an optimally tuned hybrid (PBE-based, with a spin-orbit correction) predicts that AgMg2GaTe4 in I-42m has a theoretical difference between the minimum direct gap and the fundamental gap with the optimally tuned hybrid functional of 0.00 eV. HSE predicts that MgSnO3 in Cmcm has a theoretical bandgap of 3.77 eV. When MgSnO3 (phase not stated) is measured, the optical gap is 3.38 eV (film, direct allowed, spray-deposited from 1:1 Mg:Sn solution, annealed at 500 C, Tauc plot). r²SCAN gives a (210)-oriented Nb6AuSb surface in Pm-3 a surface energy of 1.98 J m-2. r²SCAN gives HgGa2Se2 in R-3m a DOS effective mass of electrons mde of 0.15 m₀, a density of states effective mass of holes mdh of 1.04 m₀, a r2SCAN-calculated average mh* of 0.38 m₀, a minimum interband spacing to the next-higher band over near-edge electron states of 1.34 eV, a smallest principal value of the conduction-band effective mass tensor of 0.15 m₀ and a maximum directional electron effective mass of 0.16 m₀. r²SCAN+U gives NiUO4 in Imma (element: O, face: (1 0 0)) a formation energy of a surface O vacancy of 1.43 eV. r²SCAN+rVV10 gives La3Ni in Pnma a mean atomic volume of 29.4 A^3/atom. r²SCAN predicts that dilute-limit Nb incorporation in YHf2N3 in P-3m1 has a Nb solution energy E_sol of -0.13 eV, a solution energy of Nb at the solubility limit of 0.33 eV and a relaxation volume of the Nb solute of -1.5 Å3. r²SCAN gives RbWCl6 in C2/c a bulk modulus K of 11 GPa. HSE predicts that Ba4Nb2O9 in P-62m has a theoretical Eg^dir of 4.92 eV and a theoretical fundamental gap including spin–orbit effects of 4.91 eV. an estimate of Ce³⁺'s light (PBEsol ΔSCF and a learned potential's force constants) gives BaMg2Ga2N4 in Cm a predicted Stokes shift ΔS of the Ce³⁺ activator of 0.11 eV and an estimated bandwidth of each component of the Ce³⁺ emission doublet at 300 K of 140 meV. r²SCAN+rVV10 gives RbClF in P4/mmm a density ρ of 3.22 g/cc, an energy relative to the most stable decomposition products of 71 meV atom⁻¹ and a cohesive energy (E_coh) of 2.98 eV atom⁻¹. r²SCAN gives KPt2Se3 in P-3m1 an enthalpy of formation of -0.75 eV atom⁻¹. r²SCAN predicts that Hf2TcPt in Fm-3m has a magnetization M of 0.00 μB per atom. r²SCAN+rVV10 predicts that AgInSnS4 in Imma has a mean atomic volume of 22.3 A^3/atom. r²SCAN predicts that MnIrO4 in I41md has a site magnetic moment (max.) of 2.43 μB, a Js of 0.00 T and an energetic preference for ferromagnetism over the lowest-lying alternative ordering of -30 meV per magnetic atom. r²SCAN gives monoclinic ZrO2 in P21/c a density ρ of 5.78 g/cc, an energy relative to the most stable decomposition products of -364 meV atom⁻¹ and a cohesive energy (E_coh) of 7.53 eV atom⁻¹. Experiment gives ZrO2 (P21/c) a density of 5.68 g/cm³ (α) and a cohesive energy of 7.562 eV per atom (monoclinic, 0 K). r²SCAN predicts that NiMn2O4 in Imma has a site magnetic moment (max.) of 3.77 μB, a Js of 0.96 T and an energetic preference for ferromagnetism over the lowest-lying alternative ordering of -80 meV per magnetic atom. Experimentally, NiMn2O4 (phase not stated) has a saturation moment per atom of 0.25 μB (4.2 K, cation distribution parameter y = 0.93). r²SCAN+rVV10 gives Re4As5S4 in F-43m a density ρ of 8.55 g/cc, an energy relative to the most stable decomposition products of 9 meV atom⁻¹, a cohesive energy (E_coh) of 4.98 eV atom⁻¹ and a N(EF) of 0.21 per eV per atom. r²SCAN predicts that Zr3Nb2Ge3 in P63/mcm (remark: −3.11 eV on another face) has a DFT-r2SCAN adsorption energy of atomic fluorine of -2.608 eV. r²SCAN+rVV10, with faces that a learned potential relaxed and DFT didn't predicts that cryolite-type Na3YF6 has a nanoparticle formation energy ΔEf at a size of 5 nm, using slab models relaxed only with a machine-learned interatomic potential of -3.501 eV atom⁻¹. r²SCAN gives a (0001)-oriented Zr3N surface in R-3c (slab: large) a DFT-r2SCAN adsorption energy of atomic hydrogen of -1.273 eV. r²SCAN gives Sr7Mg16GaO24 in Fmm2 a density ρ of 4.12 g/cc, an energy relative to the most stable decomposition products of 128 meV atom⁻¹ and a cohesive energy (E_coh) of 5.11 eV atom⁻¹. r²SCAN+rVV10 predicts that SrSn3O2F10 in C2/m has a density ρ of 4.91 g/cc and a cohesive energy (E_coh) of 4.60 eV atom⁻¹. r²SCAN+rVV10 predicts that the (0001) surface of NiNb4Se8 in P63/mmc has a workfunction of 5.00 eV. r²SCAN predicts that a (001)-oriented ordered Hg0.75Zn0.25Se surface in I-42m (alternative slab cut) has a surface energy of 0.57 J m-2. r²SCAN+rVV10 gives Sc4Sb3Se in Cmmm an enthalpy of formation of -1.31 eV atom⁻¹. HSE predicts that ZnGa2GeN4 in I-42m has a theoretical Eg^dir of 3.04 eV. Experiment gives ZnGa2GeN4 (alloy, P63mc) a band gap of 3.02 eV. r²SCAN predicts that a (131)-oriented ZrNb5C6 surface in C2/m has a workfunction of 3.48 eV. r²SCAN gives Na3MoN3 in Cc a bulk modulus K of 58 GPa. r²SCAN+rVV10 gives a (0001)-oriented BiSnTe3 surface in P-31m a surface energy of 0.14 J m-2. r²SCANh gives Al16Ti7NbO40 in Fmm2 (remark: the magnetic order is undecided) a site magnetic moment (max.) of 0.40 μB and a Js of 0.02 T. r²SCAN predicts that NaHf2N3 in P-3m1 has a bulk modulus K of 146 GPa.